Computed values

chalcopyrite CdGeP2 [I-42d], biaxial ε∥ = +1.6%, (110) plane
functional: GGA-PBEsol
volume: 22.6 Å³/atom
experiment: unstrained CdGeP2 (I-42d): volume = 22.15 Å³/atom (diffraction)